compound & space group & system & observed & theory & remark & result \\
\hline
TiSnS3Se & P3m1 & - & - & MS2 & doubtful: the gap is so narrow that the bands may be inverted & hole mass (harmonic mean over directions) 0.207 m_e \\
MgSn5O6 & P4mm & +2.4% biaxial strain in the (001) plane & - & revPBE+D3 & - & hole mass (harmonic mean over directions) 1.643 m_e \\
ordered In$_{0.8}$Ga$_{0.2}$P & Imm2 & -1.2% uniaxial strain along [001] & - & DFT-LDA & - & hole mass (harmonic mean over directions) 0.132 m_e \\
Zn$_2$Ca$_3$SrN$_4$ & Amm2 & +1.5% biaxial strain in the (001) plane, other dimensions held & - & DFT (r2SCAN) & - & hole mass (harmonic mean over directions) 0.821 m_e; energy relative to the unstrained cell 3.868 meV/atom; mean in-plane stress, positive in tension 2.491 GPa \\
h-BN & - & -1% biaxial strain in the (0001) plane & - & BLYP & doubtful & hole mass (harmonic mean over directions) 1.148 m_e \\
BeTeO4 & I-4 & - & - & DFT-LDA & - & hole mass (harmonic mean over directions) 2.246 m_e \\
BaSnHf2O6 & P4/mmm & at 5 GPa & - & GLLB-SC & doubtful & hole mass (harmonic mean over directions) 1.008 m_e \\
Mo$_2$W$_2$S$_7$Se & P3m1 & -2% biaxial strain in the (0001) plane & - & PBE+D3(BJ) & - & hole mass (harmonic mean over directions) 1.023 m_e; energy relative to the unstrained cell 13.43 meV/atom; mean in-plane stress, positive in tension -6.139 GPa \\
ZnBe$_2$F$_6$ & C222 & +2.4% biaxial strain in the (001) plane & - & DFT (PBEsol) & - & hole mass (harmonic mean over directions) 3.903 m_e; energy relative to the unstrained cell 2.201 meV/atom; mean in-plane stress, positive in tension 1.054 GPa \\
ordered Sn$_{0.1}$Si$_{0.4}$Ge$_{0.5}$ & I$\bar{4}$ & -0.5% uniaxial strain along [001] & - & GFN1-xTB (tight binding) & - & hole mass (harmonic mean over directions) 0.168 m_e; energy relative to the unstrained cell 0.136 meV/atom; uniaxial stress, positive in tension -0.363 GPa \\
PbSi9 & I-4 & +1.8% shear strain between [110] and [001] & - & GLLB-SC & - & hole mass (harmonic mean over directions) 0.226 m_e \\
Pb2ZrHfO6 & R3m & +1.6% uniaxial strain along [0001], other dimensions held & - & WC & - & hole mass (harmonic mean over directions) 0.954 m_e \\
YGa$_3$In$_2$N$_6$ & P3m1 & - & - & RPBE & - & hole mass (harmonic mean over directions) 0.428 m_e \\
Sb$_4$SSe$_3$I$_4$ & Pm & - & - & DFT-LDA & - & hole mass (harmonic mean over directions) 1.007 m_e \\
TlCsCl$_3$ & Fm$\bar{3}$m & +2% uniaxial strain along [110], other dimensions held & - & rSCAN & - & hole mass (harmonic mean over directions) 0.596 m_e; energy relative to the unstrained cell 0.779 meV/atom; uniaxial stress, positive in tension 0.503 GPa \\
Hf$_2$ZnMgO$_6$ & R3 & - & - & DFT (PBE) & doubtful & hole mass (harmonic mean over directions) 2.222 m_e \\
TaLi$_2$AsO$_6$ & R$\bar{3}$ & on the lattice of Li2TaNbO6 & - & PBE+U & - & hole mass (harmonic mean over directions) 7.297 m_e \\
ordered In$_{0.375}$Ga$_{0.625}$Se & - & 2D form & - & DFT-LDA & doubtful & hole mass (harmonic mean over directions) 4.015 m_e \\
wurtzite GaP & P63mc & -0.5% biaxial strain in the (0001) plane & unstrained GaP (sphalerite, F-43m): hole mass = 0.67 m_e & DFT (PBE) & - & hole mass (harmonic mean over directions) 0.246 m_e; energy relative to the unstrained cell 0.615 meV/atom; mean in-plane stress, positive in tension -0.954 GPa \\
ferroelectric orthorhombic HfO$_2$ & - & at 5 GPa & - & DFT (PBEsol) & - & hole mass (harmonic mean over directions) 1.987 m_e \\
MgCr2O4 & I41/amd & +2% biaxial strain in the (001) plane & unstrained MgCr2O4 (I41/amd): ordered moment = 1.63 μB (for Cr, neutron powder diffraction) & DFT (r2SCAN) & - & hole mass (harmonic mean over directions) 2.207 m_e; largest spin moment on one atom 2.839 μB; energy relative to the unstrained cell 5.701 meV/atom; mean in-plane stress, positive in tension 4.429 GPa \\
Nb$_2$TaK$_3$O$_9$ & P4/mmm & +1.12% shear strain between [001] and [110] & - & DFT (PBEsol) & doubtful & hole mass (harmonic mean over directions) 1.507 m_e \\
SnTiBa$_2$O$_6$ & P4/mmm & +3% uniaxial strain along [110] & - & DFT (r2SCAN) & doubtful & hole mass (harmonic mean over directions) 1.270 m_e \\
PbSiP2 & R3m & - & - & r²SCAN+rVV10 & doubtful & hole mass (harmonic mean over directions) 0.464 m_e \\
Al$_2$GaInS$_6$ & R3 & - & - & DFT (PBE) & - & hole mass (harmonic mean over directions) 0.649 m_e \\
MnCl$_2$ & C2/m & +3% shear strain between [010] and [100] & - & rev-vdW-DF2 & doubtful & hole mass (harmonic mean over directions) 2.065 m_e \\
AlGa$_2$PAs$_2$ & Pm & +2% biaxial strain in the (001) plane & - & DFT (PBEsol) & - & hole mass (harmonic mean over directions) 0.159 m_e; energy relative to the unstrained cell 8.998 meV/atom; mean in-plane stress, positive in tension 3.217 GPa \\
ordered ZnS$_{0.5}$Se$_{0.5}$ & Cm & - & - & DFT (PBEsol) & - & hole mass (harmonic mean over directions) 0.342 m_e \\
Ti$_2$LaKO$_6$ & Amm2 & +1% uniaxial strain along [100] & - & DFT (PBEsol) & doubtful & hole mass (harmonic mean over directions) 1.164 m_e \\
TiSn$_2$HfO$_8$ & C2/m & - & - & DFT (PBEsol) & - & hole mass (harmonic mean over directions) 1.686 m_e; shear modulus (Hill average) 97.70 GPa; Young's modulus (Hill average) 253.2 GPa; Poisson's ratio (Hill average) 0.296; longitudinal speed of sound in a polycrystal 6.967 km/s \\
Sn$_3$SSe$_5$ & P3m1 & -4.5% uniaxial strain along [0001], other dimensions held & - & PBE+D3(BJ) & doubtful: the gap is so narrow that the bands may be inverted & hole mass (harmonic mean over directions) 0.479 m_e \\
wurtzite CdS & - & - & hole mass = 0.8 m_e (300 K) & r²SCAN+D3(BJ) & - & hole mass (harmonic mean over directions) 0.402 m_e \\